Computed values

HSE06+D3(BJ) predicts that Zr3SSe3Te2 (space group P3m1) has a D(E) averaged from about 0.4 eV below to about 0.4 eV above EF of 0.156 states/eV per atom.
HSE06+D3 predicts that an ultrathin sheet of Hf3S4SeTe (space group Cm) (1-layer slab) has an electron affinity (EA) of 4.73 eV.
r2SCAN meta-GGA gives a neutral oxygen vacancy (V(O)) (site 7 of 8) in SiO2 (space group P1) (24-atom host supercell, Si-rich regime) a formation energy of 1.55 eV.
r2SCAN meta-GGA predicts that Rh3Se8 (space group R-3) has a cell parameter a of 8.566 angstrom and a lattice parameter c of 10.30 angstrom. In the lab, it shows a = 8.544, c = 10.197 Å (diffraction).
HSE06 hybrid DFT gives Zn3Si2GeP6 (space group C2) a mean Ge–neighbor distance (4 nearest neighbors) of 2.357 angstrom and a mean Si–neighbor distance (4 nearest neighbors) of 2.278 angstrom.
DFT-LDA predicts that the (100) surface of Zr2Co2Al (space group Immm) (4.0 Å film) (remark: doubtful: it includes the strain energy of another functional's geometry) has an E_surf of 2.11 J m⁻².
GGA-PBEsol gives the (001) Ni3CoFe surface (space group Cmcm) (3.5 Å thick film) a D(E) averaged from about 0.2 eV below to about 0.2 eV above EF of 1.111 states/eV per atom, a spin polarization around the Fermi energy of -65.30 % and a largest local magnetic moment (spin contribution) of 2.936 μB.
HSE06 hybrid DFT gives Sb substituting for As in BaHfAs2O8 (space group P-3) (1 in 6) a computed largest gap near EF of 5.200 eV and a computed energy gap between occupied and unoccupied states of 5.200 eV.
r2SCAN meta-GGA predicts that the (10-11) Au2Pd surface (space group R-3m) (13.5 Å thick film) (remark: doubtful) has a D(E) averaged from about 0.2 eV below to about 0.2 eV above EF of 0.449 states/eV per atom.
PET-MAD-S 1.6 (machine-learned potential) predicts that Al4PdY5 (space group P4/mmm) has an incompressibility of 65 GPa.
HSE06+D3(BJ) predicts that substitutional tungsten on the tantalum site (W(Ta)) in Ta2CSb2 (space group R-3m) (1 of 14 replaced) has a D(E) averaged from about 0.4 eV below to about 0.4 eV above EF of 0.355 states/eV per atom.
WC predicts that the (101) AlAuS2 surface (space group P4_2/m) (16.7 Å thick film) has an electron affinity (EA) of 3.34 eV.
GGA-PBEsol predicts that Al2MgSe4 (space group I-42m) (remark: doubtful) has a reciprocal of the direction-averaged inverse hole effective mass of 0.872 m_e.
r²SCAN+D4 gives the neutral nitrogen interstitial (N(i)) in CuAg4 (space group C2/m) (30-atom host supercell, Cu-rich regime) a formation energy of 2.22 eV.
MS-PBEl gives CrCuBaTe3 (space group P2_1/m) a net magnetic moment μ of 0.50 Bohr magnetons per atom.
optB88-vdW predicts that a sheet of W2Mo3S6Se4 (space group Cm) (1 layer) (remark: doubtful) has a reciprocal of the direction-averaged inverse hole effective mass of 0.531 m_e.